DFT results

Task: estimate the r2SCAN0 result for rock salt LaSe.
Answer: lattice constant a 6.087 Å
Measurements on it find a = 6.067 Å (NaCl type (B1), powder, synchrotron x-ray diffraction).

Task: estimate the HSE06+D3 result for Bi2Mo2O9 (P21/c) (remark: D3 may have made this false).
Answer: lattice constant a 11.760 Å, lattice constant b 10.718 Å, lattice constant c 16.666 Å and cell angle β 134.68 degrees

Task: estimate the vdW-DF2 result for CoGa3 (P4_2/mnm).
Answer: lattice constant a 6.487 Å and lattice constant c 6.824 Å
Experimentally, CoGa3 (P42/mnm) has a = 6.26, c = 6.48 Å (CoGa3 type, tP16).

Q: What does HSEsol give for CoSb3 (Im-3)?
A: The lattice constant a is 8.923 Å.
Measurements on it find a = 9.032 Å (powder, 300 K, synchrotron X-ray diffraction).